Simulation summary

PBEsol gives LaRu$_{3}$Si$_{2}$ (lanthanum ruthenium silicide) in P6/mmm, #191 (-1% biaxial strain parallel to (10$\bar{1}$0)) a volume of 16 A^3/atom. In the lab, unstrained LaRu3Si2 (P63/m) shows a volume of 16.55 Å³/atom (diffraction).